First-principles data

[r2SCAN] LiB3 (I-4m2): calculated Kane parameter Ep for the transition across the lowest direct bandgap = 0.12 eV, calculated absorption onset relative to the band gap = 0.15 eV
[r²SCAN+D4] α-tellurium(IV) oxide (P41212): formation enthalpy = -1.10 eV/atom; vs lab value: formation enthalpy -322.7 kJ/mol (298.15 K)
[PBEsol, for the best-conducting or the mean polarisation] BaPt (P63/mmc), wavelength: 1064, thickness: 10 (remark: above a zero of ε1 at 0.21 eV that is too damped to count): lowest plasmon resonance energy (max-conductivity or avg. polarization) = 7.79 eV
[PBEsol] Ti2RuIr (Fm-3m): ωln = 13.2 meV, London magnetic penetration depth of the defect-free crystal = 67 nm, ξ0 (clean limit) = 11 nm, superconducting gap anisotropy on the Fermi surface = 30 %, product λ⟨ω²⟩ of EPC constant and mean square phonon frequency = 372 meV²
[r2SCAN] Mg2B3C (P-6m2): crystallographic density Dx = 2.88 g/cm3, signed distance to the hull of all other phases (positive above) = 90 meV/atom, cohesive energy (E_coh) = 5.03 eV/atom, DOS at the Fermi level = 0.12 per eV per atom
[r2SCAN] copper tantalum telluride (P-43m): formation enthalpy = -0.33 eV/atom
[r²SCAN+U] Li2CoO3 (C2/c): formation enthalpy = -1.68 eV/atom
[PBEsol] KPtSi (Pnma), wavelength: 633, thickness: 10: b* = 11, chroma √(a*² + b*²) = 18, solar absorptivity of a planar surface = 60 %, T_vis (daylight, 10 nm thick film) = 66 %, energy width of the hyperbolic regime = 0.77 eV, difference in reflectivity between polarization directions at a wavelength of 633 nm = 56 points
[r2SCAN] V4MoO13 (Pmm2) (remark: without LO-TO splitting): highest phonon wavenumber at q = 0 (without LO–TO splitting) = 1047 cm⁻¹
[PBEsol, for the best-conducting or the mean polarisation] SrPo6Te2 (P4/nmm), wavelength: 350, thickness: 10 (remark: above a zero of ε1 at 4.51 eV that is too damped to count): lowest plasmon resonance energy (max-conductivity or avg. polarization) = 13.60 eV
[r²SCAN+rVV10] BaSrTi2O6 (R3m): calculated band gap Eg = 2.52 eV; vs lab value: Ba0.5Sr0.5TiO3 (alloy, Pm-3m): optical gap 3.2 eV (film, spin-coated at 8000 rpm on Si(100), annealed 850 C, reflectance Tauc plot)
[r²SCAN with spin-orbit coupling] Li2HgGeTe4 (I-4): r2SCAN spin splitting at the conduction band minimum = 7 meV, Rashba coupling strength αR at the bottom of the conduction band in r2SCAN = 0.24 eV Å, single-axis share of the spin texture at the conduction band minimum in r²SCAN = 88 %, overall weight of one spin axis in the CB-edge spin texture with the r2SCAN meta-GGA = 50 %, valley splitting at the valence band maximum (r2SCAN) = 0.000 meV
[isotropic Eliashberg theory in PBEsol] RaAu (Fm-3m): superconducting critical temperature Tc from the isotropic Eliashberg equations = 0.0 K
[HSE06 with spin-orbit coupling] HgPt4S5 (P2/c): calculated band gap Eg = 1.66 eV
[HSE06] YScO3 (Pnma): calculated band gap Eg = 6.33 eV; vs lab value: YScO3 (amorphous): band gap 6.0 eV (film)
[evGW0 from r²SCAN] KMgSb (P4/nmm): minimum direct band gap (evGW0) = 2.47 eV
[r2SCAN] Ca3Au6Ga5 (Immm): volume per atom = 19.6 Å³/atom
[PBEsol] Li2RhAs (F-43m): ωln = 9.2 meV, London magnetic penetration depth of the defect-free crystal = 46 nm, ξ0 (clean limit) = 46 nm, superconducting gap anisotropy on the Fermi surface = 28 %, product λ⟨ω²⟩ of EPC constant and mean square phonon frequency = 267 meV²
[r²SCAN+rVV10] Cs2KAsCl6 (Fm-3m): net magnetization = 0.00 μ_B/atom
[r²SCAN+rVV10, from the optical spectrum] PtPoI (P42/mmc): conduction-electron plasma energy = 4.36 eV
[r²SCAN+rVV10] dititanium trioxide (P-4m2): net magnetization = 0.00 μ_B/atom
[r²SCAN+rVV10] YSnAs2 (R-3m): volume per atom = 24.4 Å³/atom
[r2SCAN] LaCuZnSb2 (P3m1): net magnetization = 0.00 μ_B/atom
[r2SCAN] Li2YInO4 (I-4m2): optical dielectric constant calculated with r2SCAN = 3.79
[r²SCAN+rVV10] AuI2Br (P41212): formation enthalpy = -0.08 eV/atom
[PBEsol] La5AcIn2 (P4/mmm): formation enthalpy = -0.30 eV/atom
[isotropic Eliashberg theory in PBEsol] Ti3C2O (P63/mmc): superconducting critical temperature Tc from the isotropic Eliashberg equations = 0.0 K
[r2SCAN] MgAu5 (P-62m): crystallographic density Dx = 16.02 g/cm3, signed distance to the hull of all other phases (positive above) = 20 meV/atom, cohesive energy (E_coh) = 3.40 eV/atom, DOS at the Fermi level = 0.26 per eV per atom
[r2SCAN] Ba2CaCl6 (P-62m): electronic part of the relative permittivity (εel) = 3.18, frequency of the lowest-lying optic mode at the zone centre = 65 cm⁻¹, highest optical phonon frequency for q → 0 including the nonanalytic term = 242 cm⁻¹, mean infrared-active phonon frequency = 109 cm⁻¹
[r2SCAN] ThSn2O6 (C2/m): volume per atom = 14.5 Å³/atom
[r²SCAN+rVV10] Ca2Ir (I4/mcm): formation enthalpy = -0.28 eV/atom
[r²SCAN+rVV10] Si7AsH7 (P1): maximum eigenvalue of the hole effective-mass tensor = 3.81 m0, vertical energy spacing from the valence band edge to the next band below = 0.66 eV, smallest vertical gap to the next band up among states near the conduction band edge = 0.31 eV, smallest separation ΔE_min to the next band for near-edge hole states = 0.56 eV, energy separation between the CBM and the opposite-spin conduction band edge = 0.00 eV, magnitude of the exchange splitting of the valence band edge = 0.00 eV